- orthorhombic barium gold phosphide BaAu$_{2}$P$_{4}$ (#70): PBEsol enthalpy of formation -0.5 eV atom⁻¹
- rhombohedral PbSb$_{2}$SnO$_{6}$ (#146): MACE-MPA-0+D3(BJ) (machine-learned potential) enthalpy of formation -1.5 eV atom⁻¹
- Sc2CAs (P63/mmc): BEEF-vdW enthalpy of formation -0.9 eV atom⁻¹
- orthorhombic W-Nb compound W$_{3}$Nb (#40): r2SCAN enthalpy of formation 0.1 eV atom⁻¹
- cubic Y-Cu-In compound YCu$_{4}$In (#216): PBEsol enthalpy of formation -0.3 eV atom⁻¹
- orthorhombic Pd-Sn compound PdSn$_{2}$ (#58): LDA enthalpy of formation -0.4 eV atom⁻¹; vs observed: PdSn2 (I41/acd): formation enthalpy -150 kJ/mol (at 300 K, by direct drop calorimetry)
- monoclinic KRbSrCd$_{2}$S$_{4}$ (#8): LDA (remark: doubtful: it includes the strain energy of another functional's geometry) enthalpy of formation -1.2 eV atom⁻¹
- rhombohedral calcium mercury oxide Ca$_{2}$HgO$_{3}$ (#166): LDA (remark: doubtful: it includes the strain energy of another functional's geometry) enthalpy of formation -2.5 eV atom⁻¹